Computed values

Formula & Symmetry & Functional & Static dielectric constant ε$_0$ & expt. \\
\hline
Pb$_2$RaCl$_6$ & P$\bar{3}$m1 & r2SCAN+rVV10 & 28 & - \\
ZrV2O6F2 & C2/m & r2SCAN+rVV10 & 14 & - \\
RhBiS & P2$_1$3 & r2SCAN meta-GGA & 32 & - \\
LiKSiF$_6$ & P312 & r2SCAN meta-GGA & 5 & - \\
Pt$_3$CdO$_6$ & Cmmm & r2SCAN meta-GGA & 15 & - \\
Na5TaO5 & C2/c & r2SCAN meta-GGA & 7 & - \\
LiLaSe₂ & I4₁/amd & r2SCAN+rVV10 & 37 & - \\
Cs$_2$Se & Pnma & r2SCAN+rVV10 & 9 & - \\
AgNbO3 & C2/m & r2SCAN meta-GGA & 14 & AgNbO3 (Pbcm): static permittivity 120 (powder, dielectric measurement at 1 MHz) \\
CsCl-type TlBr & Pm-3m & r2SCAN+rVV10 & 37 & static permittivity 29.9 \\
Pb$_2$CaF$_6$ & P$\bar{6}$2m & r2SCAN meta-GGA & 62 & - \\
Ca$_8$Si$_{19}$O$_{40}$F$_{12}$ & P1 & DFT (PBEsol) & 5 & - \\
ErSc3O6 & Ibca & r2SCAN meta-GGA & 16 & - \\
CdTl$_2$Te$_2$ & Cmc2$_1$ & r2SCAN+rVV10 & 22 & - \\
Cd2Nb2O7 & Ima2 & r2SCAN meta-GGA & 289 & Cd2Nb2O7 (cubic, Fd-3m): static permittivity 310 (ceramic, 298 K, small-signal, approximate) \\
La$_4$O$_5$Te & P$\bar{3}$m1 & HSE06 hybrid DFT & 23 & - \\